{"compound": "HfSi", "system": "(100) slab, thickness of about 10 Å, with substitution of the outermost Hf by Zr", "method": "DFT-PBEsol", "mean density of states in a window of roughly ±0.2 eV centred on EF [states/eV per atom]": 0.561}
{"compound": "ordered NiGe0.5Si0.5", "space_group": "No. 31", "system": "(100) face, 5.1 Å slab", "method": "DFT-PBE", "γ_surf [J m⁻²]": 1.53}
{"compound": "α-CrO4Sr2", "system": "(001) face, 18.8 Å slab", "method": "PBEsol+U", "net magnetization [Bohr magnetons per atom]": 0.29}
{"compound": "alpha-O3Rh2", "system": "(0001) face, 4.6 Å slab", "method": "DFT-PBE", "conduction band minimum below the vacuum level [eV]": 4.81}
{"compound": "Al3Pt2", "space_group": "No. 164", "method": "PET-MAD-S 1.6 (machine-learned potential)", "heat of formation [eV atom⁻¹]": -1.07, "expt.": "formation enthalpy -475 kJ/mol, or -0.9846 eV/atom (quoted from the de Boer and Pretorius compilations)"}
{"compound": "BiSbSeTe2", "space_group": "Pm", "method": "r2SCAN+D3(BJ)", "remark": "doubtful: it includes the strain energy of another functional's geometry", "heat of formation [eV atom⁻¹]": -0.24}
{"compound": "FeSi-type AuBe", "method": "DFT-PBEsol", "mean density of states in a window of roughly ±0.2 eV centred on EF [states/eV per atom]": 0.268}
{"compound": "Hg2O4Si", "space_group": "No. 70", "system": "freestanding sheet, 1-layer slab", "method": "PBE+D3(BJ)", "ionization potential [eV]": 6.65}